Task: estimate the PET-MAD-S 1.6 (machine-learned potential) result for trigonal AuCu$_{5}$Sn$_{6}$ [P$\bar{3}$m1, trigonal].
Answer: second-order elastic constant C$_{44}$ 37.90 GPa

Q: What does MACE-MPA-0 (machine-learned potential) give for Pd2GeSi [Cm]?
A: The V/N is 16 Å3/atom.

Task: estimate the PBE result for triclinic GeCSi$_{4}$ [P$\bar{1}$, triclinic] (remark: doubtful: it includes the strain energy of another functional's geometry).
Answer: E$_{form}$ 0.1 eV/atom

Q: What does PBE give for a neutral vacancy on the Ge sublattice (VGe) (site 1 of 3) in trigonal ordered Ge$_{0.375}$Si$_{0.625}$ [P3m1, trigonal] (32-atom cell)?
A: The mean outward relaxation of the nearest neighbours around the defect is -0.189 Å and the greatest distance moved by any host atom is 0.193 Å.

Measurements on HfO2 (phase not stated) find an electron affinity of 2.5 eV.
Task: estimate the PBEsol result for the (001) surface of rutile HfO2 [P42/mnm] (8.0 Å film).
Answer: electron affinity (EA) 2.0 eV

Task: estimate the PBEsol result for Al replacing Ge (AlGe) in monoclinic GeSi$_{5}$ [P2/m, monoclinic] (1 in 4).
Answer: energy of substitution 0.8 eV

Task: estimate the PET-OMat-S (machine-learned potential) result for cubic ordered CdTe$_{0.25}$S$_{0.75}$ [P$\bar{4}$3m, cubic].
Answer: Voigt–Reuss–Hill shear modulus 15.38 GPa, polycrystalline Young's modulus (Hill) 41.62 GPa, energy relative to the composition-weighted average of CdTe and CdS in their F$\bar{4}$3m forms 28.61 meV/atom, polycrystalline Poisson's ratio ν (Hill average) 0.353, longitudinal sound speed in the polycrystalline material 3.717 km/s and v$_{t}$ (polycrystal) 1.772 km/s

As measured, Ni (Fm-3m) has a mean surface energy of 1.81 J/m² (at the melting point).
Q: What does PBE give for the (10$\bar{1}$0) facet of hexagonal close-packed nickel (10.8 Å film)?
A: The surface energy γ is 2.0 J/m2.

Task: estimate the PBEsol result for the (11$\bar{2}$0) facet of rhombohedral ordered PbS$_{0.75}$Se$_{0.25}$ [R$\bar{3}$m, rhombohedral] (4.2 Å film).
Answer: average nearest-neighbor distance ⟨d$_{NN}$⟩ 2.709 Å, extent of the slab's atomic coordinates along the surface normal 2.046 Å and minimum nearest-neighbour distance 2.690 Å

Task: estimate the rev-vdW-DF2 result for a free-standing 2D crystal of beta-zirconium(II) iodide (2 layers) (remark: doubtful: the result may have an error that comes from the set-up or the analysis).
Answer: electron affinity (EA) 3.9 eV

Q: What does HSE06@PBE give for the (10$\bar{1}$0) facet of trigonal Al$_{5}$InN$_{6}$ [P31m, trigonal] (14.4 Å film)?
A: The electron affinity (EA) is 3.3 eV.

Q: What does r2SCAN give for rhombohedral Cu$_{3}$TaSe$_{3}$S [R3m, rhombohedral]?
A: The E$_{form}$ is -0.6 eV/atom.

Q: What does SevenNet-l3i5 (machine-learned potential) give for monoclinic HfZr$_{4}$Ti$_{2}$N$_{7}$ [Cm, monoclinic]?
A: The E$_{form}$ is -1.7 eV/atom.

Measurements on InN (P63mc) find an electron affinity of 5.8 eV (approximate).
Q: What does r2SCAN0 give for the (11$\bar{2}$0) facet of w-indium mononitride (5.4 Å film)?
A: The electron affinity (EA) is 4.2 eV.

Q: What does PET-OMat-S (machine-learned potential) give for monoclinic CoNiAg$_{2}$Cu$_{4}$ [Pm, monoclinic]?
A: The energy relative to the composition-weighted average of CoAgCu$_{2}$ and NiAgCu$_{2}$ in their P3m1 forms is 8.337 meV/atom.

Task: estimate the HSE03 result for a sheet of Sb2Se3.
Answer: IP 6.0 eV

Task: estimate the PBE result for the (100) surface of Hf5NbN6 [C2/m] (9.5 Å film).
Answer: WF 3.1 eV

Task: estimate the MACE-MPA-0 (machine-learned potential) result for TiSnGe4Si2O16 [No. 25].
Answer: Voigt–Reuss–Hill shear modulus 131.1 GPa, polycrystalline Young's modulus (Hill) 326.6 GPa, largest normal-mode wavenumber at the simulation cell's Brillouin-zone center 852.6 1/cm, energy relative to the composition-weighted average of SnGe$_{2}$SiO$_{8}$ and TiGe$_{2}$SiO$_{8}$ in their Pmmn forms 2.542 meV/atom, polycrystalline Poisson's ratio ν (Hill average) 0.246 and longitudinal sound speed in the polycrystalline material 8.432 km/s

Q: What does MACE-MPA-0 (machine-learned potential) give for rhombohedral ErTlSeTe [R3m, rhombohedral]?
A: The second-order elastic constant C$_{44}$ is 20.41 GPa.

Q: What does LDA give for B substituting for Sn in Sn3SiGe4 [P-43m] (1 in 12) (remark: doubtful: it includes the strain energy of another functional's geometry)?
A: The energy of substitution is 1.0 eV.

Q: What does r2SCAN+D4 give for a sheet of Sb2SeTe2 [R-3m] (1 layer) (remark: doubtful: it includes the strain energy of another functional's geometry)?
A: The E$_{form}$ is -0.1 eV/atom.

Q: What does PBE0@PBE give for the (100) facet of monoclinic sodium aurate [C2/m, monoclinic] (11.9 Å film)?
A: The IP is 7.2 eV.

Q: What does PBE give for the (110) surface of B2 FeRh [Pm-3m] (12.8 Å film)?
A: The WF is 4.8 eV.

Task: estimate the LDA result for the (010) facet of monoclinic NbWCN [Cm, monoclinic] (4.4 Å film).
Answer: surface energy γ 3.8 J/m2

Q: What does r2SCAN give for monoclinic ordered In$_{0.75}$Ga$_{0.25}$N [Pm, monoclinic] (remark: doubtful: it includes the strain energy of another functional's geometry)?
A: The E$_{form}$ is -0.2 eV/atom.

Q: What does r2SCAN+D4 give for Ga4Te2SeS [Cm]?
A: The electron effective mass is 0.22 m_e.

Q: What does HSE06 give for Hg substituting for Cd in defect chalcopyrite CdAl2Te4 [I-4] (1 in 5)?
A: The calculated max. energy gap near E$_{F}$ is 2.397 eV and the calculated gap between the highest occupied and lowest unoccupied levels is 2.397 eV.

Task: estimate the PBEsol result for a neutral vacancy on the Pd sublattice (VPd) (6-fold site) in rhombohedral KPd$_{2}$O$_{3}$ [R$\bar{3}$m, rhombohedral] (24-atom cell) (remark: doubtful: the moment doesn't fit the electron count, so bands are partly filled on this k-mesh).
Answer: total spin magnetic moment of the cell 1.584 Bohr magnetons and max. atomic spin moment m$_{s}$ 0.173 Bohr magnetons

Task: estimate the LAK result for a sheet of Sn3ZnO4 [Pmm2] (1 layer) (remark: doubtful).
Answer: electron affinity (EA) 2.4 eV

Measurements on Co (fcc, Fm-3m) find a work function of 5 eV.
Q: What does PBE give for the (001) surface of Co [Fm-3m] (5.3 Å film)?
A: The WF is 4.7 eV.

Experiment gives RbH (Fm-3m) a = 6.036 Å (X-ray powder diffraction) and a density of 2.6 g/cm³ (rock salt, direct determination).
Q: What does PBEsol give for rock-salt RbH [Fm-3m]?
A: The unit cell dimension a is 5.926 Å, the ρ is 2.760 g/cc, the average nearest-neighbor distance ⟨d$_{NN}$⟩ is 2.963 Å and the mean nearest-neighbour (NN) distance of rubidium for a coordination number of 6 is 2.963 Å.

Task: estimate the PBE result for the (100) surface of BaTe3 [P-421m] (11.9 Å film) (remark: doubtful: it includes the strain energy of another functional's geometry).
Answer: surface energy γ 0.2 J/m2